Simulation summary

When changchengite (IrBiS) (-3.6% uniaxial strain along [001], other dimensions held) is calculated with r²SCAN (remark: doubtful), the harmonic mean of the directional hole effective masses is 0.406 mₑ.

We ran r²SCAN on Mn3B in #62 and found that its average volume per atom is 12 Å³/atom.

We ran PET-MAD-S 1.6 (machine-learned potential) on Cs2N2F in #12 and found that its formation energy per atom is -1.3 eV atom⁻¹.

We ran SevenNet-l3i5 (machine-learned potential) on Sc3Ga2N5 in I-4m2 and found that its average volume per atom is 14 Å³/atom.

When HfNbSiGe in #11 is calculated with PBEsol+SOC (remark: doubtful: it includes the strain energy of another functional's geometry), the formation energy per atom is -0.6 eV atom⁻¹.

Measurements on PuS (Fm-3m) find a volume of 21.14 Å³/atom (diffraction). When PuS in Pm-3m is calculated with GGA-PBEsol, the average volume per atom is 19 Å³/atom.

We ran GGA-PBEsol on CsRbZnFeH6 in #156 and found that its Voigt–Reuss–Hill shear modulus is 15.93 GPa, its E_VRH is 40.14 GPa, its stiffness matrix element C11 is 40.34 GPa, its stiffness matrix element C12 is 17.35 GPa and its stiffness matrix element C13 is 0.97 GPa.

When W7Si in #139 (on the lattice of Ta7Si) is calculated with r²SCAN, the average nearest-neighbor distance is 2.811 Å and the average W-site bond length (8 nearest neighbors) is 2.834 Å.

When CdSc4Sb4Se in R3m is calculated with PET-MAD-S 1.6 (machine-learned potential) (remark: without LO-TO splitting), the highest Γ-point phonon frequency is 285 cm^-1.

We ran HSE on Ge7Si2C in #160 and found that its mean density of states in a window of roughly ±0.2 eV centred on EF is 0.045 states/eV per atom.

We ran SevenNet-l3i5 (machine-learned potential) on TiMoCo6 in P-6m2 (-1% biaxial strain in the (0001) plane) and found that its E(ε) − E(0) is 2.689 meV atom⁻¹ and its average of the two in-plane principal stresses (tension taken as positive) is -3.755 GPa.

When In4Ga2Se5S in #156 (-2.4% uniaxial strain along [1-100]) is calculated with r2SCAN+D3(BJ), the harmonic mean of the directional hole effective masses is 0.286 mₑ, the E(ε) − E(0) is 3.599 meV atom⁻¹ and the uniaxial stress (tension positive) is -1.694 GPa.

We ran HSE06+BSE on InNbO4 in #15 and found that its ground-state direct-exciton binding energy is 0.526 eV, its R at 589 nm is 15.30 % and its index of refraction at 589 nm is 2.285.

When CoP2O6 in #162 is calculated with optPBE-vdW (remark: not the ground state; doubtful), the harmonic mean of the directional hole effective masses is 6.419 mₑ.

We ran GGA-PBEsol on Cs2CrF5 in #123 and found that its formation energy per atom is -2.8 eV atom⁻¹.

When TiNb3S8 in #164 is calculated with LDA, the mean density of states in a window of roughly ±0.4 eV centred on EF is 0.521 states/eV per atom.

We ran rev-vdW-DF2 on MnPdSeS3 in #8 (+0.8% uniaxial strain along [010]) and found that its average volume per atom is 18 Å³/atom.

We ran HSE03 on TiOF in P41212 and found that its largest atomic spin magnetic moment is 0.752 μ_B.

We ran GGA-PBEsol on AlGaV2O8 in Cm (on the lattice of AlGaNb2O8) (remark: doubtful) and found that its effective mass of electrons is 2.96 mₑ.

When MnFeCo20Cu2 in #38 is calculated with SevenNet-0 (machine-learned potential) (remark: without LO-TO splitting), the highest Γ-point phonon frequency is 288 cm^-1.

When rhombohedral V2O3 is calculated with PBEsol+DMFT, the largest screened d-shell local moment in the paramagnetic phase is 1.640 μ_B, the max. d-shell μ_inst is 2.066 μ_B and the QP mass enhancement is 4.984.

We ran r²SCAN on AcCd2BiO6 in #146 (-3.6% biaxial strain in the (0001) plane) and found that its effective mass of electrons is 0.30 mₑ.

When WCrNi6 in #25 (+2% uniaxial strain along [010], other dimensions held) is calculated with GGA-PBEsol, the mean density of states in a window of roughly ±0.4 eV centred on EF is 0.981 states/eV per atom, the largest atomic spin magnetic moment is 1.569 μ_B, the E(ε) − E(0) is 5.497 meV atom⁻¹ and the uniaxial stress (tension positive) is 7.572 GPa.

We ran GGA-PBEsol on Ni8CuAg in P4/m and found that its magnetic moment is 0.4 μB/atom.